At the MS-PBEl level, a neutral Ru-on-Al antisite in RuAl12 in Im-3 (26-atom cell, Al-rich) (remark: doubtful: it includes the strain energy of another functional's geometry) shows a formation energy of 1.61 eV.
At the rSCAN level, ordered In0.375Ga0.125Al0.5Sb0.375As0.625 in Pm, monoclinic shows a calculated band gap of 0.68 eV.
According to PBEsol, TiTa3Co8 in P-4m2, tetragonal has a density of states within about 0.4 eV of the Fermi level of 1.398 states/eV per atom, a spin polarisation near the Fermi level of -11.25 % and a largest spin moment on one atom of 0.348 μB.
According to r2SCAN, a (010)-oriented surface of TiTaW2 in Imm2, orthorhombic (6.8 Å film) has a mean distance to the nearest neighbour of 2.691 Å, a distance between the film's outermost nuclei of 4.447 Å and a shortest distance between two atoms of 2.638 Å.
According to r²SCAN+rVV10, Hg substituting for Bi (site 1 of 2) in GeBi4Te7 in P-3m1 (1 in 12) has a calculated widest gap near the Fermi level of 0.809 eV and a calculated gap between filled and empty levels of 0.000 eV. Experimentally, undoped GeBi4Te7 (P-3m1) has a band gap of 0.21 eV (powder, temperature dependence of resistivity in the intrinsic region).
According to PBEsol, the neutral phosphorus self-interstitial in K2P3 in Fmmm, orthorhombic (30-atom cell, P-rich) (remark: doubtful) has a formation energy of 1.24 eV.
According to PBEsol, Sr2MgP2 in Cmc2_1, orthorhombic has a hole mass (harmonic mean over directions) of 0.554 m_e, a shear modulus (Hill average) of 29.88 GPa, a Young's modulus (Hill average) of 74.05 GPa, a highest zone-centre vibration of the computed cell of 327.4 cm⁻¹, a Poisson's ratio (Hill average) of 0.239 and a longitudinal speed of sound in a polycrystal of 5.128 km/s.
At the r²SCAN+D3(BJ)-ATM level, sodium substituting for niobium (12-fold site) in Nb3B4 in C2/m, monoclinic (1 in 15) shows a substitution energy of 2.95 eV.